When Hf3WO8 (hafnium tungsten oxide) (#38) is calculated with DFT-PBEsol, the volume per atom is 10.5 Å^3/atom.
We ran GFN1-xTB (tight binding) on ordered In0.5Ga0.5N (#160) (+2.25% biaxial strain in the (0001) plane) and found that its volume per atom is 15.4 Å^3/atom.
When tricadmium diphosphide (Cd3P2) (#224) is calculated with DFT-PBEsol, the volume per atom is 23.0 Å^3/atom. As measured, it has a volume of 22.25 Å³/atom (diffraction).
We ran DFT (LDA) on PbHgSSe (#156) and found that its volume per atom is 31.4 Å^3/atom.
We ran DFT-PBEsol on intermetallic TiWAl (#187) and found that its volume per atom is 15.5 Å^3/atom.
When Sn8S3Se3Te2 (#6) (-1.5% uniaxial strain along [100]) is calculated with rev-vdW-DF2, the volume per atom is 27.7 Å^3/atom.
When Ba2HoCoSe5 (P-1) is calculated with DFT-PBE, the volume per atom is 28.8 Å^3/atom.
We ran DFT-PBEsol on GaAlAsSb (#160) and found that its volume per atom is 26.0 Å^3/atom.